Calculated properties

Crystal	Symmetry	System	Theory	Remark	Calculated band gap [eV]	measured
C3H6N2S	P21/c	at 2 GPa	r2SCAN+D4	-	3.75	-
Cd6S5Te	R3	-	DFT-LDA	-	0.82	-
Cd3Hg2ZnTe6	Cm	+1.5% biaxial strain in the (001) plane	r2SCAN-L	-	0.38	-
C10H16N2O2	P-1	at 1.5 GPa	HISS	-	4.42	-
HfIrSb	P4/nmm	-	optPBE-vdW	-	0.00	-
Cd3Hg2S3Te2	I-4m2	+1.2% uniaxial strain along [001]	HSE06 hybrid DFT	-	0.68	-
LiCdI3	C2/m	-0.8% uniaxial strain along [100]	r2SCAN+D3(BJ)	-	3.02	-
wurtzite-derived Mg2PN3	-	-	HSE06 hybrid DFT	-	5.13	band gap = 5.0 eV (powder, diffuse reflectance)
HfCrAl6	P4/mmm	spins 120° spiral	DFT-LDA	-	0.00	-
UPd2Ge2	I4/mmm	-	HSE06 hybrid DFT	not the ground state	0.00	-
CrMn8	I4/mmm	on the lattice of CrNi8	GAM	-	0.00	-
Al6N2P3As	P3m1	at 2 GPa	B3LYP	-	0.75	-
ZrTa2SnSe8	P2/m	-1% uniaxial strain along [010]	HSE06 hybrid DFT	-	0.00	-
PtNi6Au	P4/mmm	-2.25% biaxial strain in the (001) plane	GGA-PBEsol	-	0.00	-
Sc2Au2Zn3	C2/m	-1.2% biaxial strain in the (100) plane	r2SCAN meta-GGA	-	0.00	-
Sc5BiTe4	Immm	-	SCAN+rVV10	-	0.00	-